Simulation summary

Q: What does DFT (r2SCAN) give for CsZnIrF₆ (cesium zinc iridium fluoride) (space group Imma, orthorhombic)?
A: The calculated energy band gap is 2.12 eV.

Task: estimate the r2SCAN+U result for Mn₃Ti₃O₈ (manganese titanium oxide) (space group P4₃2₁2, tetragonal).
Answer: calculated energy band gap 1.03 eV

Task: estimate the hybrid DFT (HSE06) result for Tl₂AlF₅ (thallium aluminum fluoride) (space group P4/mmm, tetragonal).
Answer: calculated energy band gap 4.23 eV

Task: estimate the DFT (r2SCAN) result for K2PdTe (space group Cmcm).
Answer: calculated energy band gap 1.08 eV

Q: What does hybrid DFT (HSE06) give for Ba₂HgO₂I₂ (space group C2/m, monoclinic)?
A: The calculated energy band gap is 4.28 eV.

Task: estimate the HSE06+D3 result for NiS₄ (nickel sulfide) (space group P2/m, monoclinic).
Answer: calculated energy band gap 0.00 eV

Q: What does HSE06+D3 give for AgBiSeBr₂ (space group C2/m, monoclinic)?
A: The calculated energy band gap is 2.08 eV.

Task: estimate the hybrid DFT (HSE06) result for NaTlS₂ (sodium thallium sulfide) (space group R3̄m, rhombohedral).
Answer: calculated energy band gap 1.53 eV

Task: estimate the DFT (r2SCAN) result for LiRhTiO₄ (lithium rhodium titanium oxide) (space group Pmc2₁, orthorhombic) (treated as non-magnetic).
Answer: calculated energy band gap 1.00 eV

Q: What does DD-r2SCANH with spin-orbit coupling give for Sr2CaMoO6 (space group P21/c)?
A: The calculated energy band gap is 4.64 eV.
Measurements on it find an optical gap of 2.7 eV (at room temperature, from the onset of optical absorption).

Q: What does DD-r2SCANH with spin-orbit coupling give for Ca₂MgMoO₆ (calcium magnesium molybdenum oxide) (space group P2₁/c, monoclinic)?
A: The calculated energy band gap is 4.78 eV.

Q: What does hybrid DFT (HSE06) give for NaBeN (sodium beryllium nitride) (space group P6₃/mmc, hexagonal)?
A: The calculated energy band gap is 2.28 eV.

Q: What does HSE06 with spin-orbit coupling give for Bi₂Ge₂TeSe₂S₂ (space group P3̄m1, trigonal)?
A: The calculated energy band gap is 0.59 eV.

Task: estimate the DFT (r2SCAN) result for Li₃B₅O₉ (space group C2, monoclinic).
Answer: calculated energy band gap 5.36 eV

Task: estimate the hybrid DFT (HSE06) result for NiVO₃ (nickel vanadium oxide) (space group R3̄, rhombohedral).
Answer: calculated energy band gap 2.60 eV

Task: estimate the hybrid DFT (HSE06) result for RhTaO₄ (rhodium tantalum oxide) (space group Cmmm, orthorhombic).
Answer: calculated energy band gap 1.21 eV